First-principles data

According to DFT-PBEsol, trinickel phosphide (Pm-3m) has a cell volume per atom of 10.3 Å³ per atom. As measured, Ni3P (I-4) has a volume of 10.98 Å³/atom (diffraction).
At the GFN1-xTB (tight binding) level, indium(III) nitride (biaxially strained by -1% in the (10-10) plane) shows a cell volume per atom of 17.2 Å³ per atom. Experimentally, unstrained InN (P63mc) has a volume of 15.39 Å³/atom (diffraction).